Simulation summary

- KSi4(SeH)3Se7 in P-1: r2SCAN+rVV10 volume per atom 25 A^3/atom
- orthorhombic CF4KLuMgN2 in Pnma, No. 62: r2SCAN meta-GGA volume per atom 15 A^3/atom
- triclinic HO3RbSe in P1, No. 1: r2SCAN meta-GGA volume per atom 17 A^3/atom
- monoclinic AsKSe2 in C2/c, No. 15: r2SCAN meta-GGA volume per atom 32 A^3/atom [lab value: AsKSe2 (P1): volume = 30.79 Å³/atom (diffraction)]
- trigonal AuHLaSi in P3m1, No. 156: DFT (PBEsol) volume per atom 17 A^3/atom
- BaThTe4 in Cmcm: r2SCAN+rVV10 volume per atom 37 A^3/atom
- orthorhombic BiIO6Th in Pca21, No. 29: r2SCAN+D4 volume per atom 15 A^3/atom
- monoclinic NdO4Ta in P21, No. 4: DFT (PBEsol) volume per atom 13 A^3/atom [lab value: NdO4Ta (C2/c): volume = 13.12 Å³/atom (diffraction)]
- hexagonal C2OTi3 in P63/mmc, No. 194: r2SCAN meta-GGA volume per atom 10 A^3/atom
- orthorhombic Cl2Ge in Pnma, No. 62: r2SCAN meta-GGA volume per atom 27 A^3/atom
- cubic AgCeCl6Rb2 in Fm-3m, No. 225: r2SCAN+rVV10 volume per atom 31 A^3/atom
- BaCd2TlBi in Cmcm, no spin: r2SCAN meta-GGA volume per atom 32 A^3/atom
- tetragonal Au2GaSiSr in P4/nmm, No. 129: r2SCAN meta-GGA volume per atom 21 A^3/atom
- rhombohedral AgI2N2Zr2 in R-3m, No. 166: r2SCAN+rVV10 volume per atom 20 A^3/atom
- RbZn4As3 in P4/mmm: r2SCAN+rVV10 volume per atom 22 A^3/atom [lab value: volume = 22.52 Å³/atom (200 K, diffraction)]
- tetragonal KLiTe in P4/nmm, No. 129: r2SCAN+rVV10 volume per atom 29 A^3/atom [lab value: volume = 30.12 Å³/atom (diffraction)]